1. potassium sodium fluoride KNaF2 (Fd-3m): PBEsol, harmonic PBEsol frequency of the lowest zone-center optical mode (imaginary given as negative) 96 1/cm, ω_max(Γ) (PBEsol, no NAC) 283 1/cm, PBEsol-calculated frequency of the lowest-lying cell-doubling phonon (negative for an unstable mode) 75 1/cm, PBEsol minimum phonon frequency ω_min (negative if imaginary, otherwise set to 0) 0 1/cm, maximum phonon frequency (PBEsol) 350 1/cm, PBEsol mean phonon frequency ⟨ω⟩ 182 1/cm
2. intermetallic LiNdPb6 (Fm-3m), element: Li: PBEsol, harmonic PBEsol frequency of the lowest zone-center optical mode (imaginary given as negative) 30 1/cm, ω_max(Γ) (PBEsol, no NAC) 140 1/cm, PBEsol-calculated frequency of the lowest-lying cell-doubling phonon (negative for an unstable mode) 25 1/cm, PBEsol minimum phonon frequency ω_min (negative if imaginary, otherwise set to 0) 0 1/cm, maximum phonon frequency (PBEsol) 140 1/cm, PBEsol mean phonon frequency ⟨ω⟩ 71 1/cm
3. barium bismuth antimonide BaBi2Sb (P3_121): PBEsol, harmonic PBEsol frequency of the lowest zone-center optical mode (imaginary given as negative) 23 1/cm, ω_max(Γ) (PBEsol, no NAC) 121 1/cm, PBEsol-calculated frequency of the lowest-lying cell-doubling phonon (negative for an unstable mode) -3 1/cm, maximum phonon frequency (PBEsol) 122 1/cm
4. intermetallic Li2ScTl (Fm-3m): PBEsol, harmonic PBEsol frequency of the lowest zone-center optical mode (imaginary given as negative) 130 1/cm, ω_max(Γ) (PBEsol, no NAC) 387 1/cm, PBEsol-calculated frequency of the lowest-lying cell-doubling phonon (negative for an unstable mode) 62 1/cm, PBEsol minimum phonon frequency ω_min (negative if imaginary, otherwise set to 0) 0 1/cm, maximum phonon frequency (PBEsol) 402 1/cm, PBEsol mean phonon frequency ⟨ω⟩ 239 1/cm
5. sodium cobalt aluminum oxide Na3Co2AlO6 (C2/m): PBEsol, harmonic PBEsol frequency of the lowest zone-center optical mode (imaginary given as negative) 196 1/cm, ω_max(Γ) (PBEsol, no NAC) 597 1/cm, PBEsol-calculated frequency of the lowest-lying cell-doubling phonon (negative for an unstable mode) 96 1/cm, PBEsol minimum phonon frequency ω_min (negative if imaginary, otherwise set to 0) 0 1/cm, maximum phonon frequency (PBEsol) 652 1/cm, PBEsol mean phonon frequency ⟨ω⟩ 390 1/cm
6. sodium tungsten oxide Na4WO5 (I4): PBEsol, harmonic PBEsol frequency of the lowest zone-center optical mode (imaginary given as negative) 142 1/cm, ω_max(Γ) (PBEsol, no NAC) 803 1/cm, PBEsol-calculated frequency of the lowest-lying cell-doubling phonon (negative for an unstable mode) 60 1/cm, maximum phonon frequency (PBEsol) 834 1/cm, PBEsol mean phonon frequency ⟨ω⟩ 312 1/cm, upper bound over lower bound of the lowest phononic bandgap from DFT-PBEsol (taken as 1 without a gap) 1.06
7. silver bismuth selenide Ag5BiSe4 (Cmc2_1): PBEsol, harmonic PBEsol frequency of the lowest zone-center optical mode (imaginary given as negative) 17 1/cm, ω_max(Γ) (PBEsol, no NAC) 202 1/cm, PBEsol-calculated frequency of the lowest-lying cell-doubling phonon (negative for an unstable mode) 15 1/cm, PBEsol minimum phonon frequency ω_min (negative if imaginary, otherwise set to 0) 0 1/cm, maximum phonon frequency (PBEsol) 202 1/cm, PBEsol mean phonon frequency ⟨ω⟩ 98 1/cm
8. LuAgOSe (P4/nmm): PBEsol, harmonic PBEsol frequency of the lowest zone-center optical mode (imaginary given as negative) 27 1/cm, ω_max(Γ) (PBEsol, no NAC) 522 1/cm, PBEsol-calculated frequency of the lowest-lying cell-doubling phonon (negative for an unstable mode) -37 1/cm, PBEsol minimum phonon frequency ω_min (negative if imaginary, otherwise set to 0) -37 1/cm, maximum phonon frequency (PBEsol) 586 1/cm
9. rubidium cadmium phosphide RbCdP (P-6m2), element: Rb: PBEsol, harmonic PBEsol frequency of the lowest zone-center optical mode (imaginary given as negative) 69 1/cm, ω_max(Γ) (PBEsol, no NAC) 273 1/cm, PBEsol-calculated frequency of the lowest-lying cell-doubling phonon (negative for an unstable mode) 41 1/cm, PBEsol minimum phonon frequency ω_min (negative if imaginary, otherwise set to 0) 0 1/cm, maximum phonon frequency (PBEsol) 324 1/cm, PBEsol mean phonon frequency ⟨ω⟩ 128 1/cm
10. thallium tantalum sulfide Tl3TaS4 (I-43m), element: Tl: PBEsol, harmonic PBEsol frequency of the lowest zone-center optical mode (imaginary given as negative) 28 1/cm, ω_max(Γ) (PBEsol, no NAC) 421 1/cm, PBEsol-calculated frequency of the lowest-lying cell-doubling phonon (negative for an unstable mode) -8 1/cm, PBEsol minimum phonon frequency ω_min (negative if imaginary, otherwise set to 0) -8 1/cm, maximum phonon frequency (PBEsol) 423 1/cm
11. intermetallic Na2Pd2Sn (P-3m1): PBEsol, harmonic PBEsol frequency of the lowest zone-center optical mode (imaginary given as negative) 83 1/cm, ω_max(Γ) (PBEsol, no NAC) 208 1/cm, PBEsol-calculated frequency of the lowest-lying cell-doubling phonon (negative for an unstable mode) 28 1/cm, PBEsol minimum phonon frequency ω_min (negative if imaginary, otherwise set to 0) 0 1/cm, maximum phonon frequency (PBEsol) 217 1/cm, PBEsol mean phonon frequency ⟨ω⟩ 126 1/cm
12. intermetallic PmPd6Bi (Fm-3m): PBEsol, harmonic PBEsol frequency of the lowest zone-center optical mode (imaginary given as negative) 53 1/cm, ω_max(Γ) (PBEsol, no NAC) 180 1/cm, PBEsol-calculated frequency of the lowest-lying cell-doubling phonon (negative for an unstable mode) 51 1/cm, PBEsol minimum phonon frequency ω_min (negative if imaginary, otherwise set to 0) 0 1/cm, maximum phonon frequency (PBEsol) 180 1/cm, PBEsol mean phonon frequency ⟨ω⟩ 112 1/cm
13. strontium lutetium tantalum oxide Sr2LuTaO6 (R-3): PBEsol, harmonic PBEsol frequency of the lowest zone-center optical mode (imaginary given as negative) -33 1/cm, ω_max(Γ) (PBEsol, no NAC) 811 1/cm, PBEsol-calculated frequency of the lowest-lying cell-doubling phonon (negative for an unstable mode) 51 1/cm, PBEsol minimum phonon frequency ω_min (negative if imaginary, otherwise set to 0) -33 1/cm, maximum phonon frequency (PBEsol) 811 1/cm
14. thallium zinc fluoride Tl2ZnF4 (I4/mmm): PBEsol, harmonic PBEsol frequency of the lowest zone-center optical mode (imaginary given as negative) 33 1/cm, ω_max(Γ) (PBEsol, no NAC) 385 1/cm, PBEsol-calculated frequency of the lowest-lying cell-doubling phonon (negative for an unstable mode) -12 1/cm, maximum phonon frequency (PBEsol) 469 1/cm
15. cesium silver fluoride CsAg2F7 (C2/c): PBEsol, harmonic PBEsol frequency of the lowest zone-center optical mode (imaginary given as negative) 34 1/cm, ω_max(Γ) (PBEsol, no NAC) 586 1/cm, PBEsol-calculated frequency of the lowest-lying cell-doubling phonon (negative for an unstable mode) 22 1/cm, PBEsol minimum phonon frequency ω_min (negative if imaginary, otherwise set to 0) 0 1/cm, maximum phonon frequency (PBEsol) 611 1/cm, PBEsol mean phonon frequency ⟨ω⟩ 230 1/cm
16. monoclinic cesium trichlorostannate: PBEsol, harmonic PBEsol frequency of the lowest zone-center optical mode (imaginary given as negative) 11 1/cm, ω_max(Γ) (PBEsol, no NAC) 266 1/cm, PBEsol-calculated frequency of the lowest-lying cell-doubling phonon (negative for an unstable mode) 7 1/cm, PBEsol minimum phonon frequency ω_min (negative if imaginary, otherwise set to 0) 0 1/cm, maximum phonon frequency (PBEsol) 279 1/cm, PBEsol mean phonon frequency ⟨ω⟩ 101 1/cm
17. Li2ZrN2 (P-3m1): PBEsol, harmonic PBEsol frequency of the lowest zone-center optical mode (imaginary given as negative) 213 1/cm, ω_max(Γ) (PBEsol, no NAC) 628 1/cm, PBEsol-calculated frequency of the lowest-lying cell-doubling phonon (negative for an unstable mode) 90 1/cm, PBEsol minimum phonon frequency ω_min (negative if imaginary, otherwise set to 0) 0 1/cm, maximum phonon frequency (PBEsol) 682 1/cm, PBEsol mean phonon frequency ⟨ω⟩ 414 1/cm
18. lithium erbium selenide LiErSe2 (R-3m): PBEsol, harmonic PBEsol frequency of the lowest zone-center optical mode (imaginary given as negative) 118 1/cm, ω_max(Γ) (PBEsol, no NAC) 255 1/cm, PBEsol-calculated frequency of the lowest-lying cell-doubling phonon (negative for an unstable mode) 33 1/cm, PBEsol minimum phonon frequency ω_min (negative if imaginary, otherwise set to 0) 0 1/cm, maximum phonon frequency (PBEsol) 319 1/cm, PBEsol mean phonon frequency ⟨ω⟩ 144 1/cm
19. titanium nickel silicide Ti7Ni16Si6 (Fm-3m), element: Ni: PBEsol, harmonic PBEsol frequency of the lowest zone-center optical mode (imaginary given as negative) 127 1/cm, ω_max(Γ) (PBEsol, no NAC) 463 1/cm, PBEsol-calculated frequency of the lowest-lying cell-doubling phonon (negative for an unstable mode) 91 1/cm, PBEsol minimum phonon frequency ω_min (negative if imaginary, otherwise set to 0) 0 1/cm, maximum phonon frequency (PBEsol) 463 1/cm, PBEsol mean phonon frequency ⟨ω⟩ 237 1/cm
20. Na3VO4·3H2O (R3): PBEsol, harmonic PBEsol frequency of the lowest zone-center optical mode (imaginary given as negative) 118 1/cm, ω_max(Γ) (PBEsol, no NAC) 3103 1/cm, PBEsol-calculated frequency of the lowest-lying cell-doubling phonon (negative for an unstable mode) 71 1/cm, maximum phonon frequency (PBEsol) 3125 1/cm, PBEsol mean phonon frequency ⟨ω⟩ 792 1/cm, upper bound over lower bound of the lowest phononic bandgap from DFT-PBEsol (taken as 1 without a gap) 1.04
21. Rb2LiYP2 (P-4m2): PBEsol, harmonic PBEsol frequency of the lowest zone-center optical mode (imaginary given as negative) 63 1/cm, ω_max(Γ) (PBEsol, no NAC) 337 1/cm, PBEsol-calculated frequency of the lowest-lying cell-doubling phonon (negative for an unstable mode) 32 1/cm, PBEsol minimum phonon frequency ω_min (negative if imaginary, otherwise set to 0) 0 1/cm, maximum phonon frequency (PBEsol) 362 1/cm, PBEsol mean phonon frequency ⟨ω⟩ 168 1/cm
22. manganese zirconium vanadium oxide MnZrV2O8 (I-4m2): PBEsol, harmonic PBEsol frequency of the lowest zone-center optical mode (imaginary given as negative) 90 1/cm, ω_max(Γ) (PBEsol, no NAC) 946 1/cm, PBEsol-calculated frequency of the lowest-lying cell-doubling phonon (negative for an unstable mode) 46 1/cm, PBEsol minimum phonon frequency ω_min (negative if imaginary, otherwise set to 0) 0 1/cm, maximum phonon frequency (PBEsol) 963 1/cm, PBEsol mean phonon frequency ⟨ω⟩ 374 1/cm
23. KBrF6 (F-43m): PBEsol, harmonic PBEsol frequency of the lowest zone-center optical mode (imaginary given as negative) -23 1/cm, ω_max(Γ) (PBEsol, no NAC) 555 1/cm, PBEsol-calculated frequency of the lowest-lying cell-doubling phonon (negative for an unstable mode) -20 1/cm, PBEsol minimum phonon frequency ω_min (negative if imaginary, otherwise set to 0) -23 1/cm, maximum phonon frequency (PBEsol) 601 1/cm [experiment: KBrF6 (R-3): highest zone-centre phonon 566 cm⁻¹ (powder, Raman spectroscopy at room temperature)]
24. sodium iron fluoride NaFeF6 (R-3): PBEsol, harmonic PBEsol frequency of the lowest zone-center optical mode (imaginary given as negative) 62 1/cm, ω_max(Γ) (PBEsol, no NAC) 670 1/cm, PBEsol-calculated frequency of the lowest-lying cell-doubling phonon (negative for an unstable mode) 30 1/cm, PBEsol minimum phonon frequency ω_min (negative if imaginary, otherwise set to 0) 0 1/cm, maximum phonon frequency (PBEsol) 731 1/cm, PBEsol mean phonon frequency ⟨ω⟩ 299 1/cm
25. potassium tantalum sulfide KTaS3 (Cmc2_1), element: K: PBEsol, harmonic PBEsol frequency of the lowest zone-center optical mode (imaginary given as negative) 29 1/cm, ω_max(Γ) (PBEsol, no NAC) 454 1/cm, PBEsol-calculated frequency of the lowest-lying cell-doubling phonon (negative for an unstable mode) -9 1/cm, maximum phonon frequency (PBEsol) 466 1/cm
26. intermetallic TmPt4In (F-43m): PBEsol, harmonic PBEsol frequency of the lowest zone-center optical mode (imaginary given as negative) -52 1/cm, ω_max(Γ) (PBEsol, no NAC) 254 1/cm, PBEsol-calculated frequency of the lowest-lying cell-doubling phonon (negative for an unstable mode) -55 1/cm, PBEsol minimum phonon frequency ω_min (negative if imaginary, otherwise set to 0) -55 1/cm, maximum phonon frequency (PBEsol) 254 1/cm
27. RbKSrWO5 (P4/nmm): PBEsol, harmonic PBEsol frequency of the lowest zone-center optical mode (imaginary given as negative) 51 1/cm, ω_max(Γ) (PBEsol, no NAC) 857 1/cm, PBEsol-calculated frequency of the lowest-lying cell-doubling phonon (negative for an unstable mode) -39 1/cm, PBEsol minimum phonon frequency ω_min (negative if imaginary, otherwise set to 0) -39 1/cm, maximum phonon frequency (PBEsol) 874 1/cm
28. Fr2KYCl6 (I4/m): PBEsol, harmonic PBEsol frequency of the lowest zone-center optical mode (imaginary given as negative) 14 1/cm, ω_max(Γ) (PBEsol, no NAC) 272 1/cm, PBEsol-calculated frequency of the lowest-lying cell-doubling phonon (negative for an unstable mode) -9 1/cm, PBEsol minimum phonon frequency ω_min (negative if imaginary, otherwise set to 0) -9 1/cm, maximum phonon frequency (PBEsol) 290 1/cm
29. Na2B3O (I4/mmm): PBEsol, harmonic PBEsol frequency of the lowest zone-center optical mode (imaginary given as negative) 123 1/cm, ω_max(Γ) (PBEsol, no NAC) 1203 1/cm, PBEsol-calculated frequency of the lowest-lying cell-doubling phonon (negative for an unstable mode) -72 1/cm, PBEsol minimum phonon frequency ω_min (negative if imaginary, otherwise set to 0) -72 1/cm, maximum phonon frequency (PBEsol) 1224 1/cm
30. RuOsTe4 (P2/m): PBEsol, harmonic PBEsol frequency of the lowest zone-center optical mode (imaginary given as negative) 97 1/cm, ω_max(Γ) (PBEsol, no NAC) 235 1/cm, PBEsol-calculated frequency of the lowest-lying cell-doubling phonon (negative for an unstable mode) 56 1/cm, PBEsol minimum phonon frequency ω_min (negative if imaginary, otherwise set to 0) 0 1/cm, maximum phonon frequency (PBEsol) 264 1/cm, PBEsol mean phonon frequency ⟨ω⟩ 163 1/cm
31. Bi2AcO4Cl (P4/mmm): PBEsol, harmonic PBEsol frequency of the lowest zone-center optical mode (imaginary given as negative) 48 1/cm, ω_max(Γ) (PBEsol, no NAC) 493 1/cm, PBEsol-calculated frequency of the lowest-lying cell-doubling phonon (negative for an unstable mode) 9 1/cm, PBEsol minimum phonon frequency ω_min (negative if imaginary, otherwise set to 0) 0 1/cm, maximum phonon frequency (PBEsol) 524 1/cm, PBEsol mean phonon frequency ⟨ω⟩ 229 1/cm
32. hafnium manganese hydride HfMnH7 (R3m): PBEsol, harmonic PBEsol frequency of the lowest zone-center optical mode (imaginary given as negative) -296 1/cm, ω_max(Γ) (PBEsol, no NAC) 1985 1/cm, PBEsol-calculated frequency of the lowest-lying cell-doubling phonon (negative for an unstable mode) -367 1/cm, PBEsol minimum phonon frequency ω_min (negative if imaginary, otherwise set to 0) -367 1/cm, maximum phonon frequency (PBEsol) 1987 1/cm